Computed values

[SevenNet-0 (machine-learned potential)] Os2Si2Th in I4/mmm, +1.5% uniaxial strain along [001]: cell volume per atom = 17.7 Å3/atom
[DFT-LDA] F12HfWZr2 in R-3m, +0.75% uniaxial strain along [1-100]: cell volume per atom = 16.4 Å3/atom
[MACE-MPA-0 (machine-learned potential)] HfTiGe2Si2 in C2: cell volume per atom = 16.0 Å3/atom
[PET-OMat-S (machine-learned potential)] B2 FeRh in Pm-3m, -3% biaxial strain in the (001) plane: cell volume per atom = 13.4 Å3/atom; vs experiment: unstrained FeRh (Pm-3m): volume 13.41 Å³/atom (diffraction)
[GGA-PBEsol] O5VW in I4mm, at 1.5 GPa: cell volume per atom = 16.3 Å3/atom
[MACE-MPA-0 (machine-learned potential)] Al2C4Ta3Ti3 in P-3m1, +1.6% biaxial strain in the (11-20) plane: cell volume per atom = 13.2 Å3/atom
[GGA-PBEsol] HfO2 in P42/nmc: cell volume per atom = 10.7 Å3/atom; vs experiment: HfO2 (P21/c): volume 11.53 Å³/atom (diffraction)
[GGA-PBE] Al2As2In3Sb3 in R3m: cell volume per atom = 31.1 Å3/atom